When In₂AuNi₂ in No. 156 is calculated with LDA (VWN), the calculated bandgap energy is 0.00 eV.

When V2Ru in I4/mmm is calculated with HSE12s, the calculated bandgap energy is 0.00 eV.

We ran r2SCAN on Ca2Rh3P in R-3m and found that its calculated bandgap energy is 0.00 eV.

We ran rev-vdW-DF2 on GaCuAs₂Se₆ in No. 163 and found that its calculated bandgap energy is 0.00 eV.

We ran LAK on Hf3ZrO8 in I-42m (-1% biaxial strain in the (001) plane) and found that its calculated bandgap energy is 5.26 eV.

We ran r2SCAN on BiTiBaNaO₆ in No. 216 ((001)-plane biaxial strain: +0.5%) (remark: doubtful: two programs disagree under PBEsol) and found that its calculated bandgap energy is 1.08 eV.

When chalcopyrite AlCuS₂ ((001)-plane biaxial strain: +0.5%) is calculated with WC, the calculated bandgap energy is 1.97 eV. Measurements on unstrained AlCuS2 (chalcopyrite, I-42d) find a band gap of 3.49 eV.

We ran HSE06 on B3 BeTe (+2.25% shear deformation between [110] and [001]) and found that its calculated bandgap energy is 2.55 eV. In the lab, unstrained BeTe (zinc blende, F-43m) shows a band gap of 2.8 eV (300 K, indirect, optical reflection).

We ran r2SCAN on Ti₂HfSiC₄ in No. 156 and found that its calculated bandgap energy is 0.96 eV.

When ScLuH₄F₂ in No. 139 is calculated with HSE06, the calculated bandgap energy is 3.86 eV.

We ran r2SCAN on GaAu in No. 11 (lattice parameters set to AuAl values) and found that its calculated bandgap energy is 0.00 eV. Measurements on unstrained GaAu (Pnma) find a band gap of 0 eV (a metal, no gap).

We ran optPBE-vdW on Al₅Zn₂Ti in No. 12 ((010)-plane biaxial strain: -2%) and found that its calculated bandgap energy is 0.00 eV.